Computed values

We ran DFT-r2SCAN on TlPt8Ba3 (R3m, #160) and found that its net moment is 0.0 μB/atom.

We ran DFT-r2SCAN on Be5Te3Se2 (C2) and found that its volume is 20 Å³/atom.

When ZnCa5O6 (C2, #5) is calculated with r2SCAN+rVV10, the density is 3.84 g/cm³, the energy above competing phases is 51 meV/atom and the cohesive energy is 5.45 eV/atom.

In experiments on BiS2 (C2/m), the band gap is 1.1 eV (monoclinic high-pressure phase, powder, UV-Vis-NIR spectroscopy). We ran DFT-HSE06 on bismuth disulfide (C2/m, #12) and found that its computed least direct gap is 1.91 eV and its computed band gap with spin-orbit coupling is 1.24 eV.

When the Zr2MgN3(203) surface (Pnma, #62) is calculated with DFT-r2SCAN, the surface energy is 1.4 J/m2.

We ran r2SCAN+rVV10 on FeIr4 (I4/m) and found that its volume is 14 Å³/atom.

When Zn4Mg6Ba (P-6m2, #187) is calculated with DFT-r2SCAN, the energy of formation is -0.1 eV/atom.

We ran DFT-r2SCAN on TiFe3Bi3BaO12 (P1, #1) and found that its density is 7.25 g/cm³, its energy above competing phases is 16 meV/atom and its cohesive energy is 5.04 eV/atom.

We ran r2SCAN+U on a neutral missing Ti atom in Ti3FeBaNa2KSi4O18 (P1, #1) (titanium-rich environment) and found that its defect formation energy is 12.0 eV.

We ran DFT-r2SCAN on the AuRe2Ti3(001) surface (P4/mmm, #123) and found that its adsorption energy of F by r2SCAN is -2.383 eV.

When the Y3GeN2(21-30) surface (P6_3/mmc, #194) is calculated with DFT (LDA), the surface energy is 1.5 J/m2.

We ran HSEsol on Cu2SiSe3 (Cc, #9) and found that its volume is 20 Å³/atom.

We ran r2SCAN, against HSE06's band edges on an interstitial Ni atom in 2H-silicon carbide and found that its defect's donor level, below the conduction-band bottom is 2.32 eV and its defect's deepest level, from the nearer band edge is 0.85 eV.

We ran r2SCAN+rVV10 on BiSr3N (Pm-3m, #221) and found that its density is 5.73 g/cm³, its energy above competing phases is -175 meV/atom and its cohesive energy is 3.73 eV/atom.

When Ba2PtO3 (Imm2) is calculated with DFT-r2SCAN, the energy of formation is -2.2 eV/atom.

We ran DFT-r2SCAN on orthorhombic SRO and found that its energy of formation is -2.1 eV/atom.

When interstitial Li in BaSr3Ti4O12 (I4mm) is calculated with the study of a defect (r2SCAN, against HSE06's band edges), the defect's formation energy in mid-gap, under the growth that favours it is -0.44 eV and the interstitial's formation energy in mid-gap, from its element is -0.87 eV.

We ran DFT-r2SCAN on UNiGa5 (P4/mmm) and found that its shear modulus is 66 GPa and its Young's modulus is 162 GPa.

We ran DFT (LDA) on W31Cd (Fm-3m) and found that its bulk modulus is 327 GPa.

When the CuLaSi(10-13) surface (P6_3/mmc, #194) is calculated with DFT-r2SCAN, the surface energy is 1.2 J/m2.

Experiment gives SbSiTe3 (R-3) a band gap of 0.6 eV (powder, optical absorption edge). When SbSiTe3 (R-3, #148) is calculated with DFT-HSE06, the computed band gap is 1.1 eV.

We ran QSGW on Hg3CdSe4 (Pmn21) and found that its least direct gap by QSGW is 0.51 eV.

When In4La3Ge (I4/mcm, #140) is calculated with r2SCAN+rVV10, the energy of formation is -0.7 eV/atom.

When a neutral missing Al atom in AlAuLu (P-62m, #189) is calculated with DFT-PBEsol, the change of the net moment by a vacancy is 0.00 μB.

When the Ti6N(11-22) surface (P-31c, #163) is calculated with DFT-r2SCAN, the surface energy is 2.4 J/m2.

We ran DFT-r2SCAN on the GaZn3Sr4(001) surface (Pmm2, #25) (remark: on the first side of (001), N next to Sr, H to Sr and Zn) and found that its barrier to splitting adsorbed NH3 in r2SCAN is 0.84 eV, its barrier to splitting gaseous NH3 in r2SCAN is 0.18 eV, its energy of NH3's fragments side by side in r2SCAN is -1.66 eV and its transition-state energy for splitting NH3 in r2SCAN is 0.184 eV.

We ran DFT-r2SCAN on Sn2CuY (Cmcm, #63) and found that its volume is 23 Å³/atom.

When the (10-10) surface of BaCdOTe (P63mc) is calculated with r2SCAN+rVV10, the semilocal electron affinity is 2.56 eV and the semilocal ionisation energy is 4.74 eV.

When Ir8NbAs23 (Pm, #6) (spin-restricted) is calculated with DFT-r2SCAN, the volume is 20 Å³/atom.

When Ba3CoO5 (I4/mcm) is calculated with DFT-r2SCAN, the net moment is 0.0 μB/atom.

When the (111) surface of Nb15MoB16 (Cmm2) is calculated with DFT-r2SCAN, the surface energy is 3.5 J/m2.

When AlFe7 (I4/mmm, #139) is calculated with DFT-r2SCAN, the elongation of the equilibrium shape is 1, the flatness of the equilibrium shape is 1.04, the mean surface energy of the equilibrium shape is 2.42 J/m², the formation energy of a 5 nm particle is 0.124 eV per atom and the sphericity of the equilibrium shape is 0.97.